DFT results

compound	symmetry	case	functional	result	expt.
cobalt oxide CoO2	I-42d	-	r2SCAN+U	density 2.63 g/cm³	-
intermetallic LiHfPtAl	P6_3mc	-	HSE06	calculated band gap 0.00 eV	-
MoSbO4	I41md	-	r2SCAN+U	density 6.50 g/cm³; energy above competing phases 8 meV/atom	-
ZrNH	F-43m	-	HSE06	calculated least direct gap 2.90 eV	-
indium titanium vanadium sulfide In2Ti2VS6	P-31m	(0001) surface plane	r2SCAN	surface energy 0.05 J/m²	-
manganese antimonide MnSb2	Pa-3	(100) surface plane	r2SCAN	work function 4.19 eV	-
intermetallic LiZnIn3Bi4	P3m1	-	r2SCAN+rVV10	calculated band gap 0.00 eV	-
Hf3SSe2	P4/mmm	-	r2SCAN	volume 22.6 Å³ per atom	-
LuO7RbSb2	Ima2	-	r2SCAN	calculated band gap 2.29 eV	-
cubic KO3Ta	-	along: 1 0 0	PBEsol	ideal tensile strength 32.4 GPa; tensile strain at the peak stress 20 %	-
aluminum tungsten nitride Al2W3N6	Cmcm	-	r2SCAN	net moment 0.00 μB per atom	-
Ca2Sb2O7	Fd-3m	-	r2SCAN	net moment 0.00 μB per atom	-
cubic perovskite BaMoO3	-	bands: r2scan, kelvin: 600	r2SCAN+DMFT on the frontier bands at 600 K	instantaneous local moment along one axis by DMFT on the frontier bands 1.49 μB	-
calcium chromium oxide CaCr2O4	Pmma	-	r2SCAN+U	bulk modulus 139 GPa	CaCr2O4 (Pnma): bulk modulus = 183 GPa (295 K, synchrotron X-ray diffraction to 16.2 GPa)
TiNbVSn	P4/nmm	-	r2SCAN	shear modulus 58 GPa; Young's modulus 153 GPa	-
tantalum beryllium carbide Ta3Be12C10	P4/mmm	-	r2SCAN	volume 7.9 Å³ per atom	-